Computed values

## triclinic TaSe [P1]
r²SCAN+rVV10 results
volume: 20.5 Å³/atom

## monoclinic PdTiO2 [Pm]
r²SCAN+U+rVV10 results
remark: the magnetic order is undecided
net moment: 0.08 μB/atom

## SrMnN2 [P21]
r²SCAN results
volume: 14.0 Å³/atom

## triclinic PtSnO [P-1]
r²SCAN+rVV10 results
energy of formation: -1.13 eV/atom

## tetragonal Zr2CrAg [P4mm]
r²SCAN results
density: 7.46 g/cm³
energy above competing phases: 125 meV/atom
cohesive energy: 4.38 eV/atom
states at Fermi level: 0.74 per eV per atom

## orthorhombic Mg2Cr2S5 [Cmc2_1]
r²SCAN+rVV10 results
remark: the magnetic order is undecided
largest atomic moment: 2.79 μB
magnetisation: 0.43 T
lead of parallel spins over the best other order: 0.0 meV per magnetic atom

## trigonal Sc7N [P-3m1]
r²SCAN results
remark: the magnetic order is undecided
magnetisation: 0.27 T
size of the spin polarisation at Fermi level: 15 %
lead of parallel spins over the best other order: 0.0 meV per magnetic atom

## orthorhombic LaAl [Cmcm]
r²SCAN results
remark: the magnetic order is undecided
net moment: 0.07 μB/atom

## Y7Zn2H10 [I4/mmm], (001) surface
r²SCAN results
surface energy: 1.47 J/m2

## orthorhombic VSbS3 [Pnma]
r²SCAN+rVV10 results
volume: 20.6 Å³/atom

## tetragonal CuZnMnGaO4 [I-4]
r²SCAN+U results
energy of formation: -1.65 eV/atom

## triclinic CoSc2VN4 [P-1]
HSE results
density: 5.25 g/cm³

## rhombohedral AgTeO3(2-1-13) surface [R3]
r²SCAN results
remark: perhaps lowered by a distortion
surface energy: 0.22 J/m2

## orthorhombic K5HfO3N [Pbca]
r²SCAN results
density: 3.41 g/cm³
energy above competing phases: 109 meV/atom
cohesive energy: 3.96 eV/atom

## CoPd2Au2 [I4/mmm], (001) surface
r²SCAN results
work function: 5.11 eV

## rhombohedral V9Cr3Cu3Ga4SiC4 [R3]
r²SCAN results
bulk modulus: 189 GPa

## rhombohedral Bi2Te3 [R-3m]
r²SCAN+rVV10, at 300 K with vibrations results
volume at 300 K with vibrations by r2SCAN: 35.49 Å³ per atom
experiment: volume 33.87 Å³/atom (diffraction)

## orthorhombic MnB4O7 [Cmcm]
r²SCAN+U results
largest atomic moment: 4.23 μB
magnetisation: 0.00 T
lead of parallel spins over the best other order: -4 meV per magnetic atom

## CoRh2Be [P4/mmm]
r²SCAN results
density: 9.76 g/cm³
energy above competing phases: 27 meV/atom
cohesive energy: 5.14 eV/atom
states at Fermi level: 0.64 per eV per atom

## triclinic VMoS4F [P1]
r²SCAN+rVV10 results
volume: 17.9 Å³/atom

## orthorhombic Sr3MnO4 [Pmn2_1]
HSE results
calculated band gap: 2.41 eV

## monoclinic Mn2Sn2O5 [Pc]
r²SCAN+U+rVV10 results
density: 5.87 g/cm³
energy above competing phases: 21 meV/atom

## tetragonal BaY2Mg2C3 [I4/mmm]
r²SCAN results
density: 4.09 g/cm³
energy above competing phases: 535 meV/atom
cohesive energy: 4.36 eV/atom
states at Fermi level: 0.46 per eV per atom

## rhombohedral BeMoN2 [R3m]
AFQMC on cohesion (against r²SCAN) results
correction by AFQMC to the cohesive energy: 0.20 eV per atom

## monoclinic FePb2Sb [C2/m]
r²SCAN+rVV10 results
remark: the magnetic order is undecided
net moment: 0.67 μB/atom

## orthorhombic Ti3Mo2Mn4Al3C6 [Cmcm]
r²SCAN results
volume: 11.2 Å³/atom

## triclinic Tl2NiGeO5 [P-1]
r²SCAN+U results
largest atomic moment: 1.68 μB
magnetisation: 0.00 T
lead of parallel spins over the best other order: -5 meV per magnetic atom

## rhombohedral Ba7Cu3Nb4O21 [R3]
r²SCAN results
remark: the magnetic order is undecided
net moment: 0.03 μB/atom

## monoclinic Ti2RuO [P2_1/m]
r²SCAN results
largest atomic moment: 0.20 μB
magnetisation: 0.00 T
size of the spin polarisation at Fermi level: 0.00 %

## Pd2SnS12 [P-1]
r²SCAN+rVV10 results
bulk modulus: 25 GPa

## Na2NiCoO4 [P2/m]
HSE results
calculated band gap: 1.54 eV

## NaLiNb2O4 [P-3m1]
r²SCAN results
energy of formation: -2.53 eV/atom